Computed values

Q: What does hybrid DFT (HSE06) give for NaLaRuH₆ (space group No. 216)?
A: The theoretical band-gap energy is 3.70 eV.

Task: estimate the GW (G₀W₀@PBE) result for PtS₂ (space group No. 166) (-3.6% biaxial strain in the (0001) plane, other dimensions held).
Answer: theoretical band-gap energy 0.93 eV
In experiments on unstrained PtS2 (P-3m1), the band gap is 0.95 eV.

Task: estimate the hybrid DFT (HSE06) result for AgLaZnIn2 (space group I4mm).
Answer: theoretical band-gap energy 0.00 eV

Q: What does PBE0 give for GdNbO₄ (space group No. 141) (on the lattice of GdVO4)?
A: The theoretical band-gap energy is 6.57 eV.
When unstrained GdNbO4 (monoclinic fergusonite, C2/c) is measured, the band gap is 4.93 eV (powder, UV-vis diffuse reflectance).

Q: What does hybrid DFT (HSE06) give for Ca₂PtAu₅Al₄ (space group No. 65)?
A: The theoretical band-gap energy is 0.00 eV.

Q: What does HSE06+D3 give for NBrCl (space group No. 2) (+2.4% biaxial strain in the (100) plane, other dimensions held)?
A: The theoretical band-gap energy is 3.18 eV.

Task: estimate the hybrid DFT (HSE06) result for BaSb₂O₆ (space group No. 123) (+1% biaxial strain in the (001) plane) (remark: doubtful).
Answer: theoretical band-gap energy 0.52 eV

Q: What does hybrid DFT (HSE06) give for Ba₄BiTe₂I (space group No. 139)?
A: The theoretical band-gap energy is 1.11 eV.